Simulation summary

crystal & space group & case & method & remark & result & observed \\
\hline
orthorhombic Bi₂GaSbSnZn & Imm2 & - & DFT (PBEsol) & doubtful & mean density of states in a window of roughly ±0.4 eV centred on E_F 0.163 states/eV per atom & - \\
orthorhombic intermetallic Ta₅Au & Cmmm & - & PET-MAD-S 1.6 (machine-learned potential) & - & formation energy from the elements 0.0 eV/atom & - \\
orthorhombic intermetallic WCo & Pmma & - & DFT (PBEsol) & - & min. optical phonon freq. at Γ (imag. as negative) 71.45 cm^-1 & - \\
tetragonal Ga₂GeN₄Zn & I4̄2m & - & PET-OMat-S (machine-learned potential) & - & formation energy from the elements -0.4 eV/atom & - \\
triclinic Ag₂In₂Se₅TeZn₂ & P1 & - & DFT (r2SCAN) & - & formation energy from the elements -0.6 eV/atom & - \\
tetragonal AgAsS₄Zn & I4̄ & - & DD-RSH-CAM & - & calculated E_gap 3.0 eV & - \\
orthorhombic strontium platinum oxide (SrPtO₃) & Imma & -2% biaxial strain in the (100) plane & mBJ & - & calculated direct band gap 0.706 eV & - \\
tetragonal AsNbSi & P4/nmm & -2% biaxial strain in the (110) plane & DFT (PBEsol) & - & electrical resistivity at 300 K 34 uOhm cm & unstrained AsNbSi (P4/nmm): resistivity 410 μΩ cm (300 K) \\
cubic intermetallic Ta₃CrRu₄ & Im3̄m & - & PBEsol+DMFT & - & largest paramagnetic-state d-shell local moment at long times 3.701 Bohr magnetons; largest instantaneous d-shell magnetic moment 3.898 Bohr magnetons & - \\
tetragonal Br₄In₂Se & I4/mmm & - & hybrid DFT (HSE06) & - & min. optical phonon freq. at Γ (imag. as negative) 18.58 cm^-1 & - \\
ScAgSe2 & P-3m1 & at 2 GPa & DFT (PBEsol) & - & cell parameter a 3.823 Å; unit-cell parameter c 6.415 Å; crystallographic density D_x 6.357 g/cm^3; average nearest-neighbour interatomic distance 2.708 Å; minimum first-shell coordination distance d_min of Ag 2.770 Å; first-shell Ag bond distance (max.) 2.770 Å & ScAgSe2 (orthorhombic, AgErSe2 type, P212121) at ambient pressure: density 5.33 g/cm³ (X-ray density) \\
Cs2Al2P2S & C2/m & -1% biaxial strain in the (001) plane & HSE12s+SOC & - & min. optical phonon freq. at Γ (imag. as negative) 50.01 cm^-1 & - \\
tetragonal AsInO₄ & I4₁/a & - & SCAN+rVV10 & doubtful & orientationally averaged effective hole mass (harmonic average) 2.812 mₑ & - \\
pyrite-type MgO₂ & - & -2% biaxial strain in the (001) plane & AM05 & - & E_strain 6.931 meV per atom; avg. in-plane stress (+ = tension) -5.912 GPa & - \\
rhombohedral lead magnesium sulfide (Pb₄MgS₅) & R3̄m & - & PET-MAD-S 1.6 (machine-learned potential) & - & formation energy from the elements -0.9 eV/atom & - \\
Ga3Al2BP6 & P3m1 & on the lattice of Ga3Al2BAs6 & HISS & - & calculated direct band gap 1.686 eV & - \\
tetragonal copper cobalt hafnium selenide (Cu₂CoHfSe₄) & I4̄2m & - & DFT (PBEsol) & - & crystallographic density D_x 6.541 g/cm^3; average nearest-neighbour interatomic distance 2.382 Å; cell parameter a 5.588 Å; unit-cell parameter c 11.06 Å; ⟨d_NN⟩ (Hf site, 4-fold coordination) 2.537 Å & - \\
monoclinic Al₂GaN₂P & Cm & +1.2% biaxial strain in the (100) plane & B3LYP & - & calculated E_gap 1.8 eV & - \\
trigonal hafnium tantalum niobium carbide (HfTaNbC₃) & P3m1 & -1.2% biaxial strain in the (11-20) plane & PET-MAD-S 1.6 (machine-learned potential) & - & E_strain 5.181 meV per atom; avg. in-plane stress (+ = tension) -6.160 GPa & - \\
RbMgSb & P4/nmm & - & DFT (LDA) & - & min. optical phonon freq. at Γ (imag. as negative) 63.82 cm^-1 & - \\
cubic intermetallic MgSr₂Zn & Fm3̄m & - & WC & - & min. optical phonon freq. at Γ (imag. as negative) 68.46 cm^-1 & - \\
Mg6InSn & P-6m2 & - & DFT (PBEsol) & - & cell volume per atom 22 Å³/atom & - \\
LiNbO3-type ZnSnO3 & R3c & +1.5% uniaxial strain along [0001] & DFT (PBEsol) & - & cell volume per atom 11 Å³/atom & - \\
Zn2Si & Fm-3m & - & DFT (LDA) & - & bulk elastic modulus 89 GPa & - \\